DFT results

At the r²SCAN+rVV10 level, monoclinic Al2HgCl8 [No. 15] shows a volume of 26 Å³ per atom. According to r²SCAN+rVV10, triclinic C14H15Br2NO [No. 2] has a volume of 10 Å³ per atom. At the r2SCAN meta-GGA level, tetragonal Al3CuCo2 [No. 123] shows a volume of 12 Å³ per atom. According to r²SCAN+rVV10, Sr3Ce2UP6 [C2/m] has a volume of 26 Å³ per atom. At the r2SCAN meta-GGA level, rhombohedral Al7Au3Dy [No. 167] shows a volume of 18 Å³ per atom. When it is measured, the volume is 17.73 Å³/atom (diffraction). At the r2SCAN meta-GGA level, Sr3Ga3Al [C2/m] shows a volume of 28 Å³ per atom. According to r2SCAN meta-GGA, cubic PaNdBa2O6 [No. 225] has a volume of 18 Å³ per atom. According to r²SCAN+rVV10, triclinic C4H7ON [No. 2] has a volume of 8 Å³ per atom. Measurements on it find a volume of 8.64 Å³/atom (296 K, diffraction). At the r²SCAN+U level, monoclinic Np2NaK3O6 [No. 15] shows a volume of 17 Å³ per atom. According to r²SCAN+rVV10, rhombohedral PaAcCa2Se6 [No. 146] has a volume of 31 Å³ per atom. At the r²SCAN+rVV10 level, TlGeI3 [Pnma] shows a volume of 36 Å³ per atom. According to r²SCAN+rVV10, monoclinic La4AsSe2S [No. 10] has a volume of 28 Å³ per atom. At the r²SCAN+rVV10 level, monoclinic C4H14Cl4CuN2 [No. 14] shows a volume of 10 Å³ per atom. In the lab, C4H14Cl4CuN2 (P21/c) shows a volume of 10.38 Å³/atom (295 K, diffraction). At the r2SCAN meta-GGA level, monoclinic NbSrNa5P4 [No. 9] shows a volume of 25 Å³ per atom. According to r2SCAN meta-GGA, Nb6NiRh [Pm-3] has a volume of 17 Å³ per atom. At the r²SCAN+U level, monoclinic PuZnSrO5 [No. 15] shows a volume of 15 Å³ per atom.